Computed values

r2SCAN gives orthorhombic Ba2SiO4 [Pnma] a magnetic moment of 0.0 μB per atom.

r2SCAN gives the (110) surface of Co5SiB2 [I4/mcm] a surface energy of 2.5 J/m².

r2SCAN gives rhombohedral BiFeO3 [R3c] a volume of 12 Å³ per atom. Experiment gives BiFeO3 (R3c) a volume of 12.47 Å³/atom (295 K, diffraction).

the RPA on formation and cohesion (on r²SCAN's orbitals) predicts that ScBC [Cmcm] has a formation energy by the RPA of -0.60 eV per atom and a cohesive energy by the RPA of 6.15 eV per atom.

r2SCAN predicts that Sr2YNbO6 [P21/c] has a shear modulus of 78 GPa and a Young's modulus of 198 GPa.

r²SCAN+rVV10 predicts that a (110) slab of ordered HgTe0.75Se0.25 [Pmn21, #31] has a surface energy of 0.2 J/m².

r²SCAN+rVV10 gives ordered Rb0.6Li0.4I [Imm2, #44] a formation energy of -1.6 eV per atom.

G0W0@r²SCAN, with r²SCAN's spin-orbit correction predicts that chalcopyrite CdSnP2 [I-42d] (light: sun, lifetime: 1, gap: G0W0, bands: semilocal) has a theoretical band gap in the cell of 1.13 eV. Measurements on it find a band gap of 1.15 eV (chalcopyrite).